compound, symmetry, system, experiment, theory, remark, result
HfZrTiGeO8, I-4, -, -, SevenNet-l3i5 (machine-learned potential), doubtful: the cell and its end members may not have kept one structure, energy of mixing from HfZrGe2O8 and HfZrTi2O8 in the I-4 structure -10.64 meV/atom
3C-SiC, -, -, volume 10.35 Å³/atom (diffraction), LAK, -, volume 10.4 Å³/atom
La2H5, "I41/amd, No. 141", "neutral vacant hydrogen site (14-fold site), 28-atom simulation cell, La-rich chemical potentials", -, LDA, doubtful: it includes the strain energy of another functional's geometry, formation energy -0.43 eV
ordered MgS0.5Se0.5, "P3m1, No. 156", -, -, PBE, -, lattice constant a 4.150 Å; lattice constant c 6.679 Å; density 2.661 g/cm³; mean distance to the nearest neighbour 2.498 Å; shortest distance between two atoms 2.466 Å
ordered Si0.5Sn0.125Ge0.375, "P-43m, No. 215", -, -, GFN1-xTB (tight binding), -, shear modulus (Hill average) 34.06 GPa; Young's modulus (Hill average) 89.00 GPa; energy of mixing from SiSn and SiGe in the F-43m structure -83.20 meV/atom; Poisson's ratio (Hill average) 0.306; Vickers hardness (empirical estimate) 5.143 GPa; longitudinal speed of sound in a polycrystal 5.605 km/s
InGaSSe, P3m1, "neutral In vacancy (next to 1 Ga and 3 S), 32-atom cell", -, PBE+D3, -, calculated widest gap near the Fermi level 0.548 eV; calculated gap between filled and empty levels 0.000 eV
TeSe2, P1, -, -, r2SCAN, doubtful: it includes the strain energy of another functional's geometry, energy of mixing from Te and Se in the P3121 structure -13.39 meV/atom
ordered YSc0.5In0.5N2, "Cm, No. 8", "barium substituting for yttrium (site 2 of 2), dopant: Ba, 25%", -, r2SCAN, -, lattice constant a 11.30 Å; lattice constant b 3.380 Å; lattice constant c 6.047 Å; mean distance from the doped site to its 6 nearest neighbours 2.635 Å; change in volume per atom 7.196 %
tetragonal YC2, -, -, volume 13.95 Å³/atom (diffraction), PET-OMat-S (machine-learned potential), -, volume 14.0 Å³/atom
2H-WS2, -, -, "smallest direct gap 1.98 eV (300 K, A exciton transition energy, exciton binding not added)", LDA, -, calculated smallest direct gap 1.741 eV
bridgmanite (MgSiO3), -, "(100) surface, film 4.9 angstroms in thickness", -, PBEsol, -, ionization energy 5.99 eV
LiCaH3, "Pm-3m, No. 221", -, -, LDA, -, volume 8.8 Å³/atom